Simulation summary

Crystal; Space group; Functional; Mean atomic volume [A^3/atom]; measured
K4Er3InO8; R-3m; r2SCAN; 15.3; -
Dy2Hf2Mo7O28; C2/c; r2SCAN; 16.7; volume 16.45 Å³/atom (diffraction)
Sr3CaNp2N6; C2/m; r2SCAN; 16.4; -
Cs2PuTa3O12; R-3m; r2SCAN+U; 16.4; -
Nb6FeIn; Pm-3; r2SCAN; 17.7; -
cesium tetrabromoaluminate (CsAlBr4); Pnma; r2SCAN+rVV10; 36.5; volume 38.05 Å³/atom (293 K, diffraction)
BaFeGe2; C2/m; r2SCAN; 23.2; -
Mg2PdPt; Fm-3m; r2SCAN; 15.6; -
Ba3ZnW2O9; C2; r2SCAN+U; 13.6; -
LaPd4Al6; P-6m2; r2SCAN; 17.1; -
Hf3Ru4In; R-3m; r2SCAN; 16.7; -
SnVF4; Cmmm; r2SCAN+U; 15.6; -
Ti2CoZn2; I4/mmm; r2SCAN; 14.3; -
Ba5Ag2AuO; Cmc21; r2SCAN; 37.7; -
Ba2Cu(PO4)2; C2/m; r2SCAN; 16.0; -
Li2VCl4; Cmmm; r2SCAN+U; 19.4; -
BaNpO2(PO4)·H2O; P21/c; r2SCAN+U; 13.1; volume 13.16 Å³/atom (diffraction)
Y3IrSi3; C2/m; r2SCAN; 20.2; -
(HCl)2(Cl2); Cm; r2SCAN+rVV10; 21.5; -
Y2CoSn3; Cm; r2SCAN; 23.3; -
C22H28MnN4O6; P-1; r2SCAN+rVV10; 8.7; -
Sc2Co2In; Immm; r2SCAN; 17.1; -
Mo4Co3; P6/mmm; r2SCAN; 13.4; -
Y4PdAu3; Pmm2; r2SCAN; 23.5; -